Calculated properties

## Ag2 Al2 Mg1 (C2/m, No. 12), (001) biaxial strain, ε = +1.2%
r2SCAN meta-GGA results
average volume per atom: 18 A^3/atom

## Au1 Cd1 Cu1 Ge1 S3 Te1 (P1, No. 1)
r2SCAN meta-GGA results
reciprocal of the direction-averaged inverse hole effective mass: 0.596 m_0
maximum zone-centre vibrational frequency of the computational cell: 355.3 cm-1
enthalpy of mixing ΔH_mix from the Cm end members Cu2CdGeS3Te and Au2CdGeS3Te: 1.003 meV atom⁻¹

## C1 O2 (C2, No. 5), (001) biaxial strain, ε = -2%
r2SCAN meta-GGA results
E_strained − E_unstrained: 7.126 meV atom⁻¹
mean in-plane stress σ∥ (positive = tensile): -6.366 GPa

## ordered BeCdSe0.5Te1.5 (Amm2, No. 38)
PET-OMat-S (machine-learned potential) results
average volume per atom: 27 A^3/atom

## Ba2Co2Zn (R-3m)
DFT (PBEsol) results
average volume per atom: 28 A^3/atom

## Mo1 Ta1 Ti1 W1 (Cmm2, No. 35)
DFT (PBEsol) results
average volume per atom: 16 A^3/atom

## F1 Ga1 Mo1 O4 (P4/nmm, No. 129), P = 8 GPa
r²SCAN+D3(BJ)-ATM results
average volume per atom: 12 A^3/atom

## Ag2BC2 (I4/mmm)
optB86b-vdW results
density of states N(E) averaged over approximately EF ± 0.2 eV: 0.370 states/eV per atom

## Ta1 W2 (Cmmm, No. 65)
BLYP results
remark: doubtful: it includes the strain energy of another functional's geometry
enthalpy of formation: -0.1 eV/atom

## InGaN2 (P3m1), at 1.5 GPa
r2SCAN meta-GGA results
average volume per atom: 13 A^3/atom

## BaPbNb2O6 (Fm-3m), at 7.5 GPa
PET-OMat-S (machine-learned potential) results
remark: without LO-TO splitting
highest optical phonon frequency at Γ: 792 cm-1

## Ca1 H6 Lu1 Na1 (P-6, No. 174), (0001)-plane biaxial strain: -1.5%, cell clamped out of plane
HSE06+BSE results
remark: doubtful
exciton binding energy (lowest direct state): 0.484 eV
lowest optically allowed excitonic transition energy: 4.266 eV
589 nm refractive index with excitonic contributions included: 2.349

## SrAg5 (P6/mmm), -1.5% biaxial strain in the (11-20) plane
CHGNet 0.3.0 (machine-learned potential) results
lowest ω_opt(Γ) (< 0 if imaginary): 13.96 cm-1

## In1 Ti5 (P-6m2, No. 187), P = 10 GPa
OFR2 results
calculated band gap Eg: 0.0 eV

## Al2 S4 Te1 (C2/m, No. 12)
PET-MAD-S 1.6+D3(BJ) (machine-learned potential) results
average volume per atom: 23 A^3/atom

## Au1 Ti1 Zr2 (P4/mmm, No. 123)
DFT (PBEsol) results
remark: without LO-TO splitting
highest optical phonon frequency at Γ: 244 cm-1

## Al1 Cu2 Ti1 (Fm-3m, No. 225), (001) biaxial strain, ε = -0.8%
HISS results
calculated band gap Eg: 0.0 eV

## Ag1 Li2 Y3 (P4/mmm, No. 123)
r²SCAN+D3(BJ)+SOC results
enthalpy of formation: 0.0 eV/atom

## rhombohedral beta-CuCNS, [11-20] axis strained uniaxially by +2%
r²SCAN+D4 results
average volume per atom: 17 A^3/atom
experiment: unstrained CuCNS (Pbca): volume 16.53 Å³/atom (diffraction)

## ordered BeSnP1.5As0.5 (C2, No. 5)
r2SCAN meta-GGA results
calculated band gap Eg: 1.1 eV

## As1 C2 Si1 Ta4 (P-6m2, No. 187)
PET-OMat-S (machine-learned potential) results
bulk modulus B0: 209 GPa

## N5 Sc3 Y2 (I4/mmm, No. 139)
DFT (PBEsol) results
remark: without LO-TO splitting
highest optical phonon frequency at Γ: 626 cm-1

## Ag1 Ga1 Hg2 S4 (I-42m, No. 121), (001) biaxial strain, ε = -1%
DFT-LDA results
remark: doubtful: the gap is so narrow that the bands may be crossed or inverted
calculated band gap Eg: 0.1 eV

## Al1 In1 O3 (R32, No. 155)
DFT (PBEsol) results
lowest ω_opt(Γ) (< 0 if imaginary): 148.6 cm-1
average electronic part of the relative permittivity: 4.178
mean κ_lat (T = 300 K): 8.418 W/mK
phonon thermal conductivity perpendicular to the c-axis at 300 K: 8.569 W/mK
lattice thermal conductivity κL along c at 300 K: 8.115 W/mK
average lattice thermal conductivity of the isotopically pure crystal at 300 K: 8.424 W/mK

## Na1 O6 Pb2 Sc1 (R3, No. 146)
HSE12s results
calculated smallest valence-to-conduction band gap at the same k-point: 2.111 eV

## Si1 Ti1 W1 (P4/nmm, No. 129)
HSE06 hybrid DFT results
density of states N(E) averaged over approximately EF ± 0.2 eV: 0.564 states/eV per atom

## Bi1 La6 Se12 (R-3, No. 148)
DFT (PBEsol) results
remark: without LO-TO splitting
highest optical phonon frequency at Γ: 186 cm-1

## C4 Ta5 Ti3 (Cm, No. 8)
r2SCAN meta-GGA results
calculated band gap Eg: 0.0 eV

## Au2 S1 Se3 Sn1 Zn1 (Cm, No. 8)
r2SCAN meta-GGA results
Au-site bond length averaged over the 4 nearest neighbours: 2.645 Å

## BeZn3Te4 (P-43m)
DFT (PBEsol) results
lowest ω_opt(Γ) (< 0 if imaginary): 59.35 cm-1
average electronic part of the relative permittivity: 8.592
mean long-wavelength refractive index: 2.931
refractive index difference ne − no: 0.000

## CsLiMnTe2 (I-4m2), +0.8% biaxial strain in the (001) plane
HSEsol results
remark: not the ground state; without LO-TO splitting
highest optical phonon frequency at Γ: 314 cm-1

## Bi1 Cs1 S2 (R-3m, No. 166)
MACE-MPA-0 (machine-learned potential) results
stiffness matrix element C44: 18.77 GPa
Poisson's ratio from the Hill-averaged bulk and shear moduli: 0.277
speed of sound (longitudinal, polycrystalline): 3.330 km/s
vt (polycrystal): 1.850 km/s
elastic-constant Debye temperature TD: 193.8 K